1. TaCu3 (space group P4/mmm): LDA near-Fermi-level density of states (DOS, window half-width ≈ 0.2 eV) 0.663 states/eV per atom, Fermi velocity averaged over the Fermi surface 4.768 10⁵ m/s
2. CaCu₂Ge₂ (space group I4/mmm): r²SCAN near-Fermi-level density of states (DOS, window half-width ≈ 0.2 eV) 0.297 states/eV per atom, Drude ħω_p (rms average over x, y and z) 6.003 eV, ħω_p,ab 5.470 eV, Drude plasma energy ħω_p along the c axis 6.946 eV, directionally averaged resistivity–mean free path product 12.56 10⁻¹⁶ Ω m², ρλ figure of merit for basal-plane transport 14.75 10⁻¹⁶ Ω m²
3. γ-CuTi (space group P4/nmm), applied [100]–[001] shear of +3%: r²SCAN near-Fermi-level density of states (DOS, window half-width ≈ 0.2 eV) 0.575 states/eV per atom, Fermi velocity averaged over the Fermi surface 3.876 10⁵ m/s, strain-induced change in total energy 3.586 meV/atom, shear stress 2.678 GPa
4. AuCo₂La (space group R3m): BLYP near-Fermi-level density of states (DOS, window half-width ≈ 0.2 eV) 0.651 states/eV per atom, Fermi velocity averaged over the Fermi surface 2.620 10⁵ m/s, spin polarization ratio near the Fermi energy -34.99 %, largest local spin magnetic moment μ_spin 1.455 μB
5. V4PdZn (space group P4/mmm): GGA-PBEsol near-Fermi-level density of states (DOS, window half-width ≈ 0.2 eV) 1.058 states/eV per atom
6. CuLa (space group R-3m), in the SrCu lattice: rSCAN near-Fermi-level density of states (DOS, window half-width ≈ 0.2 eV) 0.981 states/eV per atom
7. Y3Au2Ag (space group P4/mmm): r²SCAN near-Fermi-level density of states (DOS, window half-width ≈ 0.2 eV) 0.541 states/eV per atom, Drude ħω_p (rms average over x, y and z) 5.139 eV, ħω_p,ab 5.203 eV, Drude plasma energy ħω_p along the c axis 5.008 eV, directionally averaged resistivity–mean free path product 12.74 10⁻¹⁶ Ω m², ρλ figure of merit for basal-plane transport 12.45 10⁻¹⁶ Ω m²
8. Hf3S2Se3Te (space group P3m1): HSE06+D3(BJ) near-Fermi-level density of states (DOS, window half-width ≈ 0.2 eV) 0.134 states/eV per atom, VRH shear modulus G 30.11 GPa, aggregate Young's modulus Y (VRH) 72.55 GPa, single-crystal elastic constant C11 121.6 GPa, single-crystal elastic constant C12 19.35 GPa, single-crystal elastic constant C13 13.21 GPa
9. L21 AlCo₂Ti, uniaxial [110] strain of +2%, laterally clamped: vdW-DF-cx near-Fermi-level density of states (DOS, window half-width ≈ 0.2 eV) 0.532 states/eV per atom, Fermi velocity averaged over the Fermi surface 2.906 10⁵ m/s, spin polarization ratio near the Fermi energy 48.99 %, largest local spin magnetic moment μ_spin 0.532 μB [lab value: unstrained AlCo2Ti (Fm-3m): ordered moment = 0.35 μB (for Co)]
10. Se₄V (space group P4/mcc), in the NbSe₄ lattice: r²SCAN near-Fermi-level density of states (DOS, window half-width ≈ 0.2 eV) 0.342 states/eV per atom
11. La5Te (space group P4/mmm): HISS near-Fermi-level density of states (DOS, window half-width ≈ 0.2 eV) 0.875 states/eV per atom
12. AgPt₂Zn (space group Pmmm): HSEsol+SOC near-Fermi-level density of states (DOS, window half-width ≈ 0.2 eV) 0.271 states/eV per atom, Fermi velocity averaged over the Fermi surface 9.618 10⁵ m/s